DFT results

Cs2AgRhCl6 in Fm-3m; PET-OMat-S (machine-learned potential); formation energy -1.33 eV per atom
Heusler FeCo2Ga, under an applied pressure of 4.5 GPa; PBEsol; calculated band gap 0.00 eV [measured: FeCo2Ga (Fm-3m) at ambient pressure: band gap = 0 eV (metallic, no gap)]
InN, applied [1-100]–[11-20] shear of +3.38%; PBEsol+D3(BJ); strain energy 2.805 meV per atom; shear stress component 1.779 GPa
PbSnSeTe in P4mm, tetragonal, uniaxially strained by -3% along [001]; r2SCAN; calculated band gap 0.00 eV
Bi2SbS2 in C2/m; BLYP (remark: doubtful: it includes the strain energy of another functional's geometry); formation energy -0.15 eV per atom
NaSrGeNbO6 in F-43m, cubic, in the NaSrSnNbO6 lattice; DD-PBE0; calculated band gap 4.20 eV
PbHfSe3 in Amm2, orthorhombic; SCAN; formation energy -0.90 eV per atom
Co4AgPd in P4/mmm, tetragonal; SCAN; magnetization M 1.28 μB per atom
Sr5PbSe6 in P-31m, trigonal; HSE06; formation energy -1.91 eV per atom
Ta3WB3 in R3m, rhombohedral; r2SCAN; lattice parameter a 3.216 angstrom; unit-cell edge length c 30.23 angstrom; ρ 13.96 g/cc; average distance from each atom to its closest neighbor 2.231 angstrom; minimum distance from B to its nearest neighbors 2.204 angstrom; longest B bond length in the first coordination shell 2.462 angstrom
Pt7In3 in C2/m, monoclinic; r2SCAN; formation energy -0.44 eV per atom
ReFeAl in I4mm, tetragonal; WC; electronic density of states near the Fermi level (within about 0.2 eV) 0.885 states/eV per atom; mean Fermi velocity ⟨v_F⟩ 1.747 10⁵ m/s
Ge3SSe3Te2 in P3m1, trigonal; rev-vdW-DF2; electronic density of states near the Fermi level (within about 0.2 eV) 0.521 states/eV per atom
CsNa2P in R3m, rhombohedral, in the CsNa2As lattice; HSE12s; calculated band gap 0.52 eV
CuAl5 in P-3m1, trigonal; r2SCAN; mean atomic volume 15.1 A^3/atom
SrCaTeO5 in P1, triclinic; mBJ; calculated direct band gap 4.495 eV
Pd2AuTe6 in P-31c; PBEsol; electronic density of states near the Fermi level (within about 0.4 eV) 0.504 states/eV per atom; total energy with respect to the P-31m configuration with 67% unlike-atom pairs 2.014 meV per atom
Hf3FeIr2 in P4/mmm, tetragonal, (001)-plane biaxial strain: +2.4%; LDA (remark: doubtful); electronic density of states near the Fermi level (within about 0.2 eV) 0.702 states/eV per atom
Zr3NiO in Cmcm, orthorhombic, (001)-plane biaxial strain: -2%; r2SCAN; mean atomic volume 15.6 A^3/atom
RbCr5S8 in C2/m, monoclinic, (001)-plane biaxial strain: +1.5%; HSE06; calculated band gap 1.61 eV
FeO in I4/mmm, tetragonal; r2SCAN+SOC (remark: not the ground state); electronic density of states near the Fermi level (within about 0.4 eV) 1.091 states/eV per atom; maximum site-projected spin moment 3.637 Bohr magnetons; maximum absolute m_orb over all atomic sites 0.073 Bohr magnetons [measured: FeO (Fm-3m): ordered moment = 4.03 μB (for Fe, for the composition Fe₀.₉₉O, at 8 K, by neutron diffraction, on a powder)]
Ba2RuHgN in P4/mmm; SevenNet-0 (machine-learned potential) (remark: without LO-TO splitting); highest Γ-point phonon frequency 445 cm^-1
NbVO5 in P4/nmm, tetragonal, uniaxially strained by -1% along [001]; PET-OMAD-S (machine-learned potential); mean atomic volume 13.3 A^3/atom
Cu6TaVTe8 in P-4m2; r2SCAN; lattice parameter a 8.394 angstrom; unit-cell edge length c 5.934 angstrom; ρ 6.489 g/cc; average distance from each atom to its closest neighbor 2.579 angstrom